Simulation summary

Crystal & Symmetry & Case & measured & Functional & Bulk modulus [GPa] \\
\hline
WSiC2 & P-4m2 & - & - & PET-OMAD-S (machine-learned potential) & 233 \\
rhombohedral germanium(II) telluride & - & at a pressure of 2 GPa & GeTe (R3m) at ambient pressure: bulk modulus 49.9 GPa & GGA-PBEsol & 55 \\
B2 ScCd & Pm-3m & - & - & PET-MAD-S 1.6 (machine-learned potential) & 65 \\
bct Sn & I4/mmm & - & bulk modulus 56.65 GPa (body-centered tetragonal, high-pressure phase, extrapolated to zero pressure, diamond anvil XRD) & r²SCAN & 42 \\
Al5BN6 & P31m & - & - & PET-OMAD-S (machine-learned potential) & 216 \\
B3 beryllium telluride & - & at a pressure of 6 GPa & BeTe (zinc blende (B3), F-43m) at ambient pressure: bulk modulus 66.8 GPa (powder, 300 K) & GGA-PBEsol & 83 \\
Cu2MoRu & P4/mmm & - & - & PET-MAD-S 1.6 (machine-learned potential) & 188 \\
WMoRhAl5 & P4/mmm & - & - & PET-OMat-S (machine-learned potential) & 155 \\
AuAgZn2 & Fm-3m & - & - & vdW-DF-cx & 150 \\
cubic gallium monophosphide & - & at a pressure of 8 GPa & GaP (zincblende, F-43m) at ambient pressure: bulk modulus 91 GPa & GGA-PBEsol & 119 \\
InBNP & R3m & - & - & PET-OMAD-S (machine-learned potential) & 131 \\
ScAu2 & I4/mmm & - & - & GGA-PBEsol & 139 \\